Computed values

According to DFT (r2SCAN), SrGd2O4 (Fd-3m) has a largest spin moment on one atom of 6.921 μB. Measurements on SrGd2O4 (Pnma) find an ordered moment of 6.8 μB (for Gd, 1.6 K, powder neutron diffraction).

At the DFT (PBEsol) level, MnRuRh2Ga2 (Cm) shows a density of states within about 0.4 eV of the Fermi level of 0.507 states/eV per atom, a spin polarisation near the Fermi level of 47.08 %, a largest spin moment on one atom of 3.275 μB and an energy of mixing from MnRh3Ga2 and MnRu3Ga2 in the Cmmm structure of -1.057 meV/atom.

According to hybrid DFT (HSE06), a (110)-oriented cubic RuPdP surface (F4̄3m) (film 5.9 angstroms in thickness) has a calculated band gap of 0.00 eV.

At the BEEF-vdW level, substitutional ruthenium on the indium site in delafossite CuInO₂ (on 1 of 7 sublattice sites) shows a net spin moment of the cell of 1.003 μB and a largest spin moment on one atom of 0.852 μB.

According to r2SCAN+SOC, a (101̄0)-oriented hexagonal Au₂Ag₇ surface (P6̄2m) (film 13.7 angstroms in thickness) has a work function of 4.51 eV.

At the DFT (PBEsol) level, substitutional gallium on the germanium site (5-fold site) in tetragonal BaPtGe₃ (I4mm) (on 1 of 15 sublattice sites) shows a substitution energy of 0.04 eV.

At the hybrid DFT (HSE06) level, a neutral V vacancy in VMoF6 (R-3) (32-atom cell) shows a mean outward shift of the defect site's first shell of neighbours of 0.256 Å and a largest shift of a host atom of 0.260 Å.

At the hybrid DFT (HSE06) level, CaSnSe2 (P4/mmm) shows a volume of 26.8 Å³/atom.

According to DFT (r2SCAN), substitutional arsenic on the tellurium site (6-fold site) in rhombohedral Te₄O₉ (R3̄) (on 1 of 8 sublattice sites) (remark: doubtful) has a net spin moment of the cell of 1 μB.

At the DFT (PBEsol) level, orthorhombic Ti₂RuCoSi₂ (Pmn2₁) shows a lowest optical phonon at the zone centre (negative if imaginary) of 109.8 cm⁻¹.

According to DFT (PBEsol), substitutional silver on the platinum site in hexagonal Pt₂B (P6₃/mmc) (on 1 of 16 sublattice sites) has a density of states within about 0.4 eV of the Fermi level of 0.464 states/eV per atom.

At the DD-r2SCANH level, perovskite BaSnO₃ shows a calculated widest gap near the Fermi level of 3.713 eV and a calculated gap between filled and empty levels of 3.713 eV. Experimentally, it has a band gap of 3.1 eV (perovskite).

At the DFT (r2SCAN) level, cubic Ba₂MgMoO₆ (Fm3̄m) shows a volume of 13.3 Å³/atom.

At the DFT (LDA) level, a sheet of CaOBr (C2/m) (1 layer) shows a hole mass (harmonic mean over directions) of 0.825 m_e.

According to hybrid DFT (HSE06), neutral antisite sodium on the potassium sublattice in monoclinic KNa₂PO₃S (Cm) (32-atom simulation cell, with respect to the elemental phases) (remark: doubtful: it includes the strain energy of another functional's geometry) has a formation energy of 0.41 eV.

According to vdW-DF3-opt1, a neutral indium monovacancy in cubic Ir₃InB (Pm3̄m) (40-atom simulation cell, with respect to the elemental phases) (remark: doubtful: it includes the strain energy of another functional's geometry) has a formation energy of 2.91 eV.